{"formula": "BaSr3I4Br4", "sg": "No. 6", "xc": "PET-OMat-S (machine-learned potential)", "bulk modulus B_0 [GPa]": 26}
{"formula": "LaCuSn", "sg": "No. 216", "xc": "r2SCAN", "bulk modulus B_0 [GPa]": 70}
{"formula": "NaCl-type GaTe", "measured": "GaTe (C2/m): bulk modulus 30 GPa (lattice constants under pressure)", "xc": "PBEsol", "bulk modulus B_0 [GPa]": 57}
{"formula": "Mg4HfGe3O12", "sg": "No. 2", "xc": "MACE-MPA-0 (machine-learned potential)", "bulk modulus B_0 [GPa]": 180}
{"formula": "Sc6CoIr3Sn2", "sg": "No. 107", "xc": "PBEsol", "bulk modulus B_0 [GPa]": 108}
{"formula": "ZnHfO3", "sg": "No. 161", "xc": "r2SCAN", "bulk modulus B_0 [GPa]": 184}
{"formula": "Cd2Hg3STe4", "sg": "Cm", "xc": "PET-MAD-S 1.6+D3(BJ) (machine-learned potential)", "bulk modulus B_0 [GPa]": 43}
{"formula": "In4NP2As", "sg": "No. 6", "xc": "PET-MAD-S 1.6 (machine-learned potential)", "bulk modulus B_0 [GPa]": 73}
{"formula": "Pt3In2Te2", "sg": "R-3m", "xc": "SevenNet-0 (machine-learned potential)", "bulk modulus B_0 [GPa]": 63}
{"formula": "FeAu2Cu", "sg": "No. 123", "xc": "PET-OMat-S (machine-learned potential)", "bulk modulus B_0 [GPa]": 134}
{"formula": "ordered Ta0.75Nb0.25W", "sg": "No. 65", "xc": "PET-MAD-S 1.6 (machine-learned potential)", "bulk modulus B_0 [GPa]": 178}
{"formula": "CsIF6", "sg": "No. 166", "xc": "PBEsol+D3(BJ)", "bulk modulus B_0 [GPa]": 16}